Computed values

DFT-HSE06 gives intermetallic NbMoAg₂Al₄ in #115 (on the lattice of NbMoCu2Al4) a calculated band-gap energy of 0.0 eV.
HSE12 predicts that potassium scandium chloride (K₃ScCl₆) in #148 (+2.4% uniaxial strain along [0001], other dimensions held) has a calculated band-gap energy of 6.4 eV.
HISS gives intermetallic TiMo₃Ru₄ in #187 a calculated band-gap energy of 0.0 eV.
r2SCAN+SOC gives Heusler NbCo₂Al in #225 (+1.6% biaxial strain in the (001) plane, other dimensions held) a calculated band-gap energy of 0.0 eV.
DFT-PBEsol predicts that Cs2ZrCl6 in P-3m1 (+1.5% uniaxial strain along [1-100], other dimensions held) has a calculated band-gap energy of 3.6 eV. Measurements on Cs2ZrCl6 (Fm-3m) find an optical gap of 4.77 eV (nanostructure, UV-visible absorption onset).
revTPSS gives CaSrICl₃ in #160 (remark: doubtful: it relaxed to a cell whose proportions differ from the given one's by over 8%) a calculated band-gap energy of 4.6 eV.
DFT-HSE06 gives lanthanum gallium carbide (La₃GaC) in #221 (on the lattice of Gd3GaC) a calculated band-gap energy of 0.0 eV.
AM05 predicts that GaGeO3 in P-31m (-2.4% uniaxial strain along [11-20]) has a calculated band-gap energy of 2.4 eV.
DFT-HSE06 gives Cd5SSe2Te2 in R3m a calculated band-gap energy of 1.0 eV.
DFT-HSE06 predicts that YCo2Ag in P4/mmm (on the lattice of ScCo2Ag) has a calculated band-gap energy of 0.0 eV.
GW (G0W0 from r2SCAN) predicts that intermetallic ZrTi₃Ag₄In₄ in #215 (remark: doubtful: the gap is so narrow that the bands may be crossed or inverted) has a calculated band-gap energy of 0.1 eV.
DFT-PBEsol predicts that ZnAlGaSe₃Te in #1 has a calculated band-gap energy of 1.6 eV.
GW (G0W0 from r2SCAN) predicts that strontium indium oxide (Sr₂In₂O₅) in #121 has a calculated band-gap energy of 3.0 eV.
DFT-HSE06 gives HfNiCuAl in F-43m a calculated band-gap energy of 0.0 eV.
PBE0 gives silver strontium tin chloride (Ag₂SrSnCl₆) in #146 a calculated band-gap energy of 5.0 eV.
DFT-r2SCAN gives gold copper gallium oxide (AuCuGa₂O₄) in #187 (at 16 GPa) a calculated band-gap energy of 0.8 eV.
r2SCAN+rVV10 predicts that MoSeTe in #160 (+3% biaxial strain in the (0001) plane) has a calculated band-gap energy of 0.4 eV.
TASK gives Sn₂HfSiO₆ in #146 (-1% biaxial strain in the (0001) plane) a calculated band-gap energy of 3.3 eV.
WC predicts that cesium potassium zinc phosphide (Cs₂K₂ZnP₂) in #166 (-0.75% biaxial strain in the (11-20) plane) has a calculated band-gap energy of 1.1 eV.
DFT-HSE06 predicts that TaCr2 in Fd-3m (+1% uniaxial strain along [111]) has a calculated band-gap energy of 0.0 eV.
DFT-HSE06 gives palladium platinum silicide (PdPtSi₂) in #26 (on the lattice of CoPtSi2) a calculated band-gap energy of 0.0 eV.
HISS gives Al₃BN₂As₂ in #156 (on the lattice of Al3BN2P2) a calculated band-gap energy of 0.0 eV.
GW (G0W0 from r2SCAN) predicts that ordered Mg₀.₂₅Cd₀.₇₅S in #121 has a calculated band-gap energy of 3.0 eV.
PBE0 predicts that Al₂SSe₂ in #9 (on the lattice of Ga2SSe2) has a calculated band-gap energy of 4.4 eV.
DFT (LDA) predicts that TaNO in #12 has a calculated band-gap energy of 2.2 eV. When it is measured, the band gap is 2.03 eV (powder, optical).
GW (G0W0 from HSE06) gives ordered Hg₀.₅Zn₀.₅Se in #8 (at 4 GPa) a calculated band-gap energy of 1.3 eV.
DFT-HSE06 gives RuAgBi2O6 in R3 (remark: doubtful) a calculated band-gap energy of 1.5 eV.
HSEsol gives intermetallic Zr₃Cd₃Cu₂ in #189 a calculated band-gap energy of 0.0 eV.
DFT-HSE06 gives HfRhP in P-62m a calculated band-gap energy of 0.0 eV.
WC gives lead titanium oxide (PbTi₂O₅) in #59 (on the lattice of CaTi2O5) a calculated band-gap energy of 2.0 eV.
DFT-HSE06 predicts that tantalum niobium molybdenum phosphide (TaNbMo₂P₄) in #25 has a calculated band-gap energy of 0.0 eV.
DFT (LDA) predicts that InAl₂P₂Sb in #8 has a calculated band-gap energy of 1.0 eV.